## beta-NaFeO2
r2SCANh results
ΔEf: -1.9 eV per atom
observed: formation enthalpy -698.3 kJ/mol (orthorhombic, 298 K)

## LiCu3TiS4 [P-43m]
r2SCANh results
ΔEf: -1.0 eV per atom

## rock salt VN
HSEsol results
T_Debye: 915 K
observed: Debye temperature 420 K (B1, calorimetric, computed per mole of metal atoms only, low-temperature specific heat)

## NaGe3P3 [Pmc21], on the r2SCAN structure
r2SCAN with independent particles and HSE06's gap, where absorption reaches 1 per μm results
remark: by direct transitions alone, 0.41 eV above the indirect gap
calculated optical energy gap: 2.21 eV
observed: band gap 2.06 eV (powder, diffuse reflectance)

## ulexite (NaCaB5O6(OH)6·5H2O)
DFT (PBEsol) results
ΔEf: -1.7 eV per atom

## stannite-type Cu2CoSnS4
r2SCAN meta-GGA results
remark: the highest of several in any direction; with PBEsol+U's ε∞
Γ-point LO phonon wavenumber: 345 1/cm

## pyrochlore Nd2Zr2O7
SCAN results
remark: without LO-TO splitting
highest Γ-point phonon frequency: 756 1/cm

## CsCdAuS2 [Cmme]
r2SCAN-L results
lattice parameter along the a axis: 6.685 Å
lattice parameter b: 14.111 Å
c-axis length: 6.108 Å
observed: a = 6.583, b = 14.055, c = 6.037 Å (diffraction, on the paper's own axes)